Calculated properties

crystal; symmetry; system; functional; remark; V/N [A^3/atom]; measured
Ta-Nb-W-Ru compound TaNb₂WRu₂; No. 99; -; DFT (PBEsol); -; 15.8; -
Zr₃GeO₈; No. 47; -; PET-MAD-S 1.6+D3(BJ) (machine-learned potential); -; 12.0; Zr3GeO8 (I-42m): volume = 10.91 Å³/atom (diffraction)
Mg₂CdWO₆ (magnesium cadmium tungsten oxide); No. 44; -; PET-OMAD-S (machine-learned potential); -; 14.8; -
beta-Ge3N4; P63/m; +2% biaxial strain in the (0001) plane; r2SCAN+D3(BJ); -; 12.6; -
Ti₃In₂MnO₉ (titanium indium manganese oxide); No. 12; -; PBE+U; -; 13.0; -
Ge2Al2Te5; P-3m1; +1.2% biaxial strain in the (0001) plane; rev-vdW-DF2; -; 27.7; -
La-Sn-Pt compound LaSnPt₂; No. 123; -; DFT (PBEsol); -; 20.9; -
Ba-Ti-Pt compound BaTiPt₄; No. 216; -; DFT (PBEsol); -; 18.5; -
Ta₃SbO₁₀; No. 99; at 9 GPa; DFT (PBEsol); -; 17.6; -
Cd₂HgSe₃ (cadmium mercury selenide); No. 156; -; Stillinger-Weber (force field); -; 27.8; -
La2MnTiS6; Fm-3m; -; MACE-MPA-0 (machine-learned potential); -; 21.1; -
HfF₂I₂; No. 65; at 0.5 GPa; vdW-DF-C09; -; 30.0; -
LiPOS; No. 156; -; PET-OMat-S (machine-learned potential); -; 13.3; -
Ti₃VO₈ (titanium vanadium oxide); No. 65; -1.2% biaxial strain in the (100) plane; MACE-MPA-0 (machine-learned potential); -; 10.4; -
InAlSb₂ (indium aluminum antimonide); No. 31; -0.75% biaxial strain in the (100) plane; SevenNet-l3i5 (machine-learned potential); -; 32.8; -
PtNiGeSi; No. 6; at 15 GPa; SCAN; -; 13.0; -
HfZr₂SnS₈ (hafnium zirconium tin sulfide); No. 12; -; PET-OMAD-S (machine-learned potential); -; 22.7; -
Pb₄C₃Ge; No. 38; -; BLYP; -; 24.8; -
spinel MgCo₂O₄; -; started as Fd-3m; DFT (PBE); -; 9.7; -
Sc₃CoBC₃; No. 8; -0.75% uniaxial strain along [100]; DFT-LDA; -; 10.8; -
Se; No. 12; -; MACE-MPA-0 (machine-learned potential); doubtful: it relaxed to a cell whose proportions differ from the given one's by over 8%; 23.5; Se (P21/c): volume = 30.28 Å³/atom (diffraction)
WMoN (tungsten molybdenum nitride); No. 109; +1% uniaxial strain along [110]; PET-MAD-S 1.6 (machine-learned potential); -; 12.0; -
W₄S₃Se₄Te; No. 156; at 1 GPa; rev-vdW-DF2; -; 19.7; -
PbSiP₂; No. 160; -0.8% biaxial strain in the (0001) plane; optB88-vdW; -; 26.9; -